Simulation summary

Formula, Space group, Case, Theory, Remark, Magnetic moment per atom [μB per atom], lab value
CrSn2O6, P42/mnm, -, HSE06, -, 0.22, -
Cr5PtPdNi3, Amm2, -, r²SCAN, doubtful, 0.34, -
Fe4Ni2ZnGa, P-4m2, -, GGA-PBEsol, -, 1.17, -
La5V2O12, C2/m, "spin-polarized, FM", mBEEF, -, 0.05, -
Cr5Ir, P4/mmm, -1% biaxial strain in the (100) plane, r²SCAN, doubtful, 0.50, -
PtNi3O6, R3, -, M06-SX, not the ground state, 0.40, -
Fe2InGa3Se8, C2, spins alternating (001) planes, GGA-PBEsol, -, 0.00, -
CoNi, R-3m, -, WC, -, 1.13, "CoNi (Fm-3m): saturation moment per atom = 1.2 μB (extrapolated to 0 K and infinite field, magnetic induction)"
Ti2CoAu, P4/mmm, -, r²SCAN, -, 0.40, -
LuCoGaO4, Cm, under an applied pressure of 3 GPa, r²SCAN, -, 0.00, -
Ir2CoPdSi2, P3m1, -, HISS, -, 0.33, -
Fe2WCSn, P4/mmm, -2% biaxial strain in the (001) plane, LDA, -, 0.29, -
TiMnCoGa, F-43m, -1.6% biaxial strain in the (001) plane, GGA-PBEsol, -, 0.23, -
ScNbMnFe, P42/mmc, "+4.5% biaxial strain in (001), no Poisson relaxation", GGA-PBEsol, -, 0.17, -
VNi2Te6, C2/m, -, r2SCAN+D3(BJ), -, 0.21, -
Heusler TiCo2Al, Fm-3m, -, WC, -, 0.25, saturation moment per atom = 0.185 μB
HfFePb2O6, Fm-3m, -, LAK, -, 0.40, -
CoPtNi, P3m1, "biaxial ε∥ = +1.5%, (11-20) plane", r²SCAN, -, 0.98, -
triiron tetraselenide, Fd-3m, -, optPBE-vdW, not the ground state, 0.74, Fe3Se4 (C2/m): saturation moment per atom = 0.09857 μB (experimental value quoted from Adachi 1961)
TaNb2Cr2N5, Imm2, under an applied pressure of 15 GPa, HLE17, -, 0.62, -
C10H14FeN4O12, P-1, -, B1WC, -, 0.10, -
La2NiZrO6, R-3, with the lattice vectors of La2NiTiO6, r²SCAN, -, 0.20, -
MnN2Se2, P-3m1, "biaxial ε∥ = -1.5%, (0001) plane", vdW-DF2, -, 0.55, -
FePt2Zn, Pmmm, spins parallel, optPBE-vdW, -, 0.90, -